First-principles data

Compound & Symmetry & Method & Remark & Result & experiment \\
\hline
Heusler Ni2MnSn & Fm-3m & DFT-PBE & doubtful: it includes the strain energy of another functional's geometry & formation energy -0.13 eV/atom & formation enthalpy = -119 kJ/mol (give or take 0.03, by high-temperature direct reaction calorimetry) \\
BaSrZrTiO$_6$ & F-43m & DFT (LDA) & - & mean electron effective mass 0.57 m_e & - \\